Calculated properties

[r²SCAN] Ta₂Co (space group I4/mcm), biaxially strained by -2% in the (110) plane: volume = 15.0 A^3/atom; vs observed: unstrained Ta2Co (I4/mcm): volume 15.49 Å³/atom (diffraction)
[mBEEF] Ti₃Pt₃Ge₂C (space group I4̄m2): volume = 16.2 A^3/atom
[MACE-MPA-0 (machine-learned potential)] CsKIn₂Cl₆ (space group R3): volume = 33.9 A^3/atom
[HSE06] BaAuInGe₂ (space group I4mm): volume = 24.6 A^3/atom
[SOGGA] WAl4 (space group I4/m): volume = 15.0 A^3/atom
[PBEsol] Y3ScO (space group Pm-3m): volume = 22.1 A^3/atom
[PBEsol] SnSi3O8 (space group P3): volume = 17.5 A^3/atom
[rVV10] MoO3-II (space group P21/m): volume = 12.9 A^3/atom; vs observed: MoO3 (Pnma): volume 12.68 Å³/atom (diffraction)
[PET-MAD-S 1.6 (machine-learned potential)] Cu3Au-type Ni₃Sn: volume = 12.6 A^3/atom; vs observed: volume 13.03 Å³/atom (diffraction)
[r²SCAN] MgGaAlO4 (space group Imma): volume = 9.9 A^3/atom
[HISS] Hf₂ZnAl₃ (space group R3̄m): volume = 16.9 A^3/atom
[r²SCAN] CSi3 (space group R3m): volume = 14.7 A^3/atom